Simulation summary

BaTeO3 (#62)
functional: hybrid DFT (HSE06)
computed Eg^dir: 4.41 eV
computed band gap in the presence of spin-orbit coupling: 4.38 eV
computed spin-orbit-corrected direct band-gap energy: 4.38 eV
measured: BaTeO3 (P21/m): smallest direct gap = 3.8 eV (powder, diffuse reflectance), optical gap = 3.8 eV (from a Tauc plot for direct transitions, at an unstated temperature, by diffuse reflectance, on a powder)

WNiCa2O6 (#14)
functional: hybrid DFT (HSE06)
computed Eg^dir: 4.36 eV
computed band gap in the presence of spin-orbit coupling: 4.19 eV